First-principles data

Q: What does r²SCAN+rVV10 give for Ba2GeTe2S2 [P21/m]?
A: The formation energy is -1.53 eV per atom.

Task: estimate the DFT-r2SCAN result for Ti4SiN3 [P63/mmc].
Answer: phonon-limited resistivity at 300 K along the best direction in r2SCAN 35.73 μΩ cm

Q: What does Boltzmann equation in r²SCAN+U give for spinel Cu2GeO4 [I41/amd] (remark: without scattering by spins)?
A: The ratio of the best direction's lattice thermal conductivity to the worst's at 300 K by the Boltzmann equation in r2SCAN+U is 3.83, the lattice thermal conductivity in its worst direction at 300 K by the Boltzmann equation in r2SCAN+U is 6.60 W/(m K), the mean lattice thermal conductivity at 300 K by the Boltzmann equation in r2SCAN+U is 19.07 W/(m K) and the mean lattice thermal conductivity in r2SCAN+U at 300 K in grains of 20 nm is 6.53 W/(m K).

Q: What does r²SCANh give for LaP2 [Cc]?
A: The volume is 23.2 Å³ per atom.
As measured, LaP2 (Cc) has a volume of 22.77 Å³/atom (diffraction).

Task: estimate the a model fitted to full electron-phonon transport (PBEsol, on bands fitted to HSE06's, with spin-orbit coupling) result for Sc2SeS2 [Immm] (carriers: holes) (remark: not converged).
Answer: best power factor with holes, as a mean over directions, by a model fitted to full matrix elements 4.0 μW/(cm K²)

Task: estimate the DFT-HSE06 result for RbInBr4 [Pnna].
Answer: net magnetic moment 0.00 μB per atom

Q: What does Meep, on r²SCAN give for W2Fe3P [P63/mmc]?
A: The wire grid's extinction ratio at 365 nm is 38.8 dB and the wire grid's transmittance at 365 nm is 64 %.

Q: What does DFT-r2SCAN give for In6IrO12 [R-3]?
A: The net magnetic moment is 0.00 μB per atom.